Simulation summary

## orthorhombic Cs3Cl2Br (Immm), -3.6% uniaxial strain along [100], other dimensions held
GGA-PBEsol results
static dielectric constant: 5.7

## rhombohedral CuPTe2 (R-3m)
GGA-PBEsol results
remark: without LO-TO splitting
highest zone-center phonon: 272 cm-1

## trigonal Ga6PN5 (P31m)
PBE+D2 results
calculated smallest direct gap: 1.383 eV

## rhombohedral Fe3CrO6 (R3)
PBE+U results
magnetic moment: 0.80 μB/atom

## Ga2PAs (P3m1), on the lattice of Al2PAs
GFN1-xTB (tight binding) results
shear modulus (Hill average): 37.30 GPa
Young's modulus (Hill average): 98.59 GPa
elastic constant C11: 146.6 GPa
elastic constant C12: 71.64 GPa
elastic constant C13: 54.53 GPa
elastic constant C33: 173.9 GPa

## NaBeSb (P63/mmc), -2.4% biaxial strain in the (0001) plane
GGA-PBEsol results
remark: without LO-TO splitting
highest zone-center phonon: 589 cm-1

## rhombohedral TiMg (R-3m)
GGA-PBEsol results
volume: 18.5 Å³/atom

## A15 trivanadium silicide, +0.5% biaxial strain in the (001) plane
GGA-PBEsol results
volume: 12.6 Å³/atom
observed: unstrained V3Si (Pm-3n): volume = 13.15 Å³/atom (diffraction)

## orthorhombic AlB3N4 (Imm2), at 2 GPa
GFN1-xTB (tight binding) results
electron effective mass: 0.86 m_e

## hcp elemental magnesium
rSCAN results
remark: doubtful
density of states within about 0.2 eV of the Fermi level: 0.344 states/eV per atom

## YBa2Cu3O7 (Pmmm), -1% biaxial strain in the (001) plane
r²SCAN results
longest distance from O to its first shell of neighbours: 1.937 Å
strain normal to the (001) plane: 0.913 %

## SnSi3C2Ge2 (Pmm2)
GGA-PBEsol results
density of states within about 0.2 eV of the Fermi level: 0.299 states/eV per atom

## trigonal CdMnTe2 (P-3m1)
RPBE results
volume: 28.4 Å³/atom

## rhombohedral PtZnAs2 (R3m)
GGA-PBE results
density of states within about 0.2 eV of the Fermi level: 0.497 states/eV per atom
mean Fermi velocity: 6.000 10⁵ m/s

## monoclinic ScLuSi2O7 (C2), +5.4% shear strain between [010] and [001]
r²SCAN results
remark: doubtful
hole mass (harmonic mean over directions): 2.859 m_e

## cubic Mg3NCl3 (Pm-3m)
r²SCAN results
remark: doubtful
hole mass (harmonic mean over directions): 0.731 m_e

## α-quartz germanium(IV) oxide (P3_221)
LDA+U results
electron effective mass: 0.43 m_e

## tetragonal Nb2ZnSe6 (P4_2/mnm), at 8 GPa
GGA-PBE results
change in volume: -8.888 %

## monoclinic Cu5Ni (C2/m), +2% biaxial strain in the (001) plane
TPSS results
density of states within about 0.2 eV of the Fermi level: 0.416 states/eV per atom

## orthorhombic NiCoFeMn (Pmm2), -0.8% biaxial strain in the (001) plane
GGA-PBEsol results
lattice constant a: 2.417 Å
lattice constant b: 3.447 Å
lattice constant c: 4.910 Å
density: 9.273 g/cm³
mean distance to the nearest neighbour: 2.400 Å
shortest distance from Co to its first shell of neighbours: 2.397 Å

## cubic SrPbO3 (strontium metaplumbate) (Pm-3m), on the lattice of SrTiO3
GGA-PBE results
longitudinal speed of sound in a polycrystal: 7.040 km/s
transverse speed of sound in a polycrystal: 3.307 km/s
elastic Debye temperature: 480.8 K

## rhombohedral MnSnO3 (manganese metastannate) (R3c)
rigid-ion Morse (force field) results
shear modulus (Hill average): 90.32 GPa
Young's modulus (Hill average): 229.4 GPa
Poisson's ratio (Hill average): 0.270
longitudinal speed of sound in a polycrystal: 6.783 km/s
transverse speed of sound in a polycrystal: 3.806 km/s
elastic Debye temperature: 553.8 K

## alpha-tungsten silicide, +2% uniaxial strain along [001]
LDA (VWN) results
density of states within about 0.2 eV of the Fermi level: 0.108 states/eV per atom

## Rb3CuO2 (R-3c)
GGA-PBE results
density: 3.968 g/cm³
mean distance to the nearest neighbour: 2.371 Å
lattice constant a: 8.220 Å
lattice constant c: 15.10 Å
mean distance from the Cu site to its 2 nearest neighbours: 1.823 Å